Calculations on V5Cu in Cmmm with PBEsol yield a mean density of states in a window of roughly ±0.2 eV centred on E$_{F}$ of 1.210 states/eV per atom, an isotropic shear modulus μ (Hill approximation) of 56.60 GPa, a Hill Young's modulus E$_{H}$ of 154.7 GPa, a Voigt-Reuss-Hill Poisson ratio ν$_{VRH}$ of 0.366, a longitudinal acoustic velocity (polycrystalline average) of 6.210 km s⁻¹ and a polycrystalline transverse sound velocity of 2.854 km s⁻¹.
Calculations on Ga$_{2}$CuAgO$_{4}$ in P$\bar{6}$m2, No. 187 with r2SCAN yield a volume of 11.4 Å³ per atom.
With HSE06, we obtain for Sr$_{2}$SeH$_{2}$ in I4/mmm, No. 139 (+2.25% [110]/[001] shear strain) a calculated energy band gap of 3.13 eV.
With HSE06, we obtain for Ta2Nb4CN2 in C2 a calculated energy band gap of 0.00 eV.
With HSE06, we obtain for ScGaAlN3 in Imm2 (at 5 GPa) a calculated lowest direct bandgap of 3.390 eV.
In experiments on BiNbO4 (P-1), the band gap is 3.36 eV (powder, diffuse reflectance). Calculations on BiNbO$_{4}$ (bismuth niobate) in P2/c, No. 13 with mBJ yield a calculated lowest direct bandgap of 2.786 eV.
With PBEsol, we obtain for Mg$_{3}$LiRbO$_{4}$ in Cm, No. 8 (remark: without LO-TO splitting) an ω$_{max}$(Γ) of 617 cm^-1.
Calculations on CdInF$_{3}$ in Pm$\bar{3}$m, No. 221 with vdW-DF-cx yield a bulk modulus K of 77 GPa.
With r2SCAN, we obtain for NbB$_{2}$ (niobium diboride) in I4$_{1}$/amd, No. 141 a volume of 9.2 Å³ per atom.
Calculations on NiZn$_{5}$O$_{6}$ in C2/m, No. 12 with AK13 yield a magnetic moment per atom of 0.17 Bohr magnetons per atom.
With HSE06, we obtain for GaIrS in Pmn2$_{1}$, No. 31 a formation energy from the elements of -0.57 eV per atom.
With r2SCAN+D3(BJ)-ATM+SOC, we obtain for ZnBeTe$_{2}$ in R3m, No. 160 a calculated energy band gap of 1.89 eV.
Calculations on HgB$_{2}$C$_{8}$P$_{8}$ in P$\bar{3}$m1, No. 164 with rVV10 yield a harmonic mean of the directional hole effective masses of 2.284 mₑ.
With mBEEF, we obtain for Li$_{2}$KSb in R$\bar{3}$m, No. 166 an effective mass of electrons of 0.28 mₑ.
Calculations on HfZr2Se5S in Cm with rVV10 yield a formation energy from the elements of -1.37 eV per atom.
With BEEF-vdW, we obtain for RhKTe$_{2}$ in R$\bar{3}$m, No. 166 (remark: doubtful) a harmonic mean of the directional hole effective masses of 0.635 mₑ.
With r2SCAN, we obtain for ordered Ge$_{0.375}$Si$_{0.625}$ in P$\bar{4}$3m, No. 215 an a of 5.518 Å, a mass per unit volume of 3.542 g/cm^3 and an average nearest-neighbor distance of 2.377 Å.
Experimentally, CuGaSe2 (I-42d) has a formation enthalpy of -316.6 kJ/mol. With PBEsol, we obtain for CuGaSe$_{2}$ (copper gallium selenide) in P$\bar{4}$m2, No. 115 a formation energy from the elements of -0.45 eV per atom.
Calculations on CrB-type HfAl in Cmcm with r2SCAN+rVV10 yield a volume of 18.6 Å³ per atom.
With r2SCAN, we obtain for SnIn$_{2}$ZnAs$_{4}$ in I$\bar{4}$2m, No. 121 a volume of 26.9 Å³ per atom.
In experiments on unstrained LiInTe2 (tetragonal, I-42d), the band gap is 1.5 eV (direct). With GW (G₀W₀@HSE06), we obtain for LiInTe$_{2}$ (lithium indium telluride) in P$\bar{3}$m1, No. 164 (uniaxial strain ∥ [11$\bar{2}$0]: -0.75%) a calculated lowest direct bandgap of 1.682 eV.
Calculations on Ga7NSb6 in I-4m2 with TM yield a calculated energy band gap of 0.00 eV.
Calculations on VO (vanadium monoxide) in P$\bar{6}$2m, No. 189 with r2SCAN+SOC yield a magnetic moment per atom of 0.51 Bohr magnetons per atom.
With PET-OMAD-S (machine-learned potential), we obtain for Al$_{2}$Ga$_{2}$N$_{3}$Sb in Cmm2, No. 35 a bulk modulus K of 122 GPa.
Calculations on D03 AlCu$_{3}$ (uniaxial strain ∥ [111]: +1.5%) with r2SCAN+D3(BJ) yield a calculated energy band gap of 0.00 eV.
With r2SCAN, we obtain for La$_{2}$AsTe in R3m, No. 160 a phonon-limited basal-plane resistivity at 300 K of 50.39 μΩ cm, an e-ph resistivity at 300 K (I ∥ c) of 257.1 μΩ cm, an EPC constant λ of 0.368 and a mean free path l$_{e}$ of conduction electrons at 300 K of 4.158 nm.
Calculations on Si4As7N in R3 with PBEsol yield a lowest q = 0 optical phonon frequency ν$_{opt}$ (minus sign if imaginary) of 94.02 cm^-1.
With MACE-MPA-0 (machine-learned potential), we obtain for Zn$_{2}$BaO$_{3}$ in Immm, No. 71 (remark: without LO-TO splitting) an ω$_{max}$(Γ) of 481 cm^-1.
With HSEsol, we obtain for ZnIrCa$_{2}$C in P4/mmm, No. 123 a volume of 19.5 Å³ per atom.
With LDA, we obtain for ordered In$_{0.5}$Al$_{0.5}$Te in I4/mcm, No. 140 a calculated energy band gap of 0.00 eV.
With r2SCAN, we obtain for Al3BP4 in P-4m2 a calculated lowest direct bandgap of 1.247 eV.
With r2SCAN, we obtain for Pt$_{3}$SrP in P4mm, No. 99 a volume of 18.4 Å³ per atom.